Calculated properties

cubic NiP2 / PET-OMAD-S (machine-learned potential) (remark: without LO-TO splitting) / highest optical phonon frequency at Γ 470 cm^-1
ZrNbCN [#156] / SevenNet-l3i5 (machine-learned potential) (remark: without LO-TO splitting) / highest optical phonon frequency at Γ 805 cm^-1
Sc2InN3 [#139] / DFT (PBEsol) (remark: without LO-TO splitting) / highest optical phonon frequency at Γ 571 cm^-1
YNi2B2C [#139] / DFT (PBEsol) (remark: without LO-TO splitting) / highest optical phonon frequency at Γ 1288 cm^-1
GaBP2 [#156], under an applied pressure of 1.5 GPa / DFT (PBEsol) (remark: without LO-TO splitting) / highest optical phonon frequency at Γ 715 cm^-1
metacinnabar (HgS) / DFT (LDA) (remark: without LO-TO splitting) / highest optical phonon frequency at Γ 184 cm^-1 [observed: HgS (F-43m): highest zone-centre phonon = 177 cm⁻¹ (film, optical spectra)]
half-Heusler TaCoSn / DFT (PBEsol) (remark: without LO-TO splitting) / highest optical phonon frequency at Γ 263 cm^-1
hexagonal MgB2 / DFT (r2SCAN) (remark: without LO-TO splitting) / highest optical phonon frequency at Γ 710 cm^-1
OsO2 [P42/mnm] / PET-OMAD-S (machine-learned potential) (remark: without LO-TO splitting) / highest optical phonon frequency at Γ 730 cm^-1 [observed: highest zone-centre phonon = 727 cm⁻¹ (rutile, B2g, highest of Raman-active modes only, Raman scattering)]
wurtzite GaN [#186], biaxially strained by +1.6% in the (11-20) plane / DFT (PBEsol) (remark: without LO-TO splitting) / highest optical phonon frequency at Γ 656 cm^-1 [observed: unstrained GaN (P63mc): highest zone-centre phonon = 692 cm⁻¹ (300 K, inelastic x-ray scattering)]
rock-salt PbSe [Fm-3m], at 8 GPa / PET-OMAD-S (machine-learned potential) (remark: without LO-TO splitting) / highest optical phonon frequency at Γ 101 cm^-1 [observed: PbSe (Fm-3m) at ambient pressure: zone-centre TO phonon = 44 cm⁻¹ (300 K)]
β-SrSi2 / DFT (PBEsol) (remark: without LO-TO splitting) / highest optical phonon frequency at Γ 436 cm^-1
SrMg2Sb2 [#164], biaxially strained by -1% in the (0001) plane / DFT (PBEsol) (remark: without LO-TO splitting) / highest optical phonon frequency at Γ 241 cm^-1
IrCuAl2 [#123] / PET-OMat-S (machine-learned potential) (remark: without LO-TO splitting) / highest optical phonon frequency at Γ 370 cm^-1
NbRu2Al [#225], under an applied pressure of 9 GPa / DFT (PBEsol) (remark: without LO-TO splitting) / highest optical phonon frequency at Γ 328 cm^-1
VNbCB [#160] / MACE-MPA-0 (machine-learned potential) (remark: without LO-TO splitting) / highest optical phonon frequency at Γ 637 cm^-1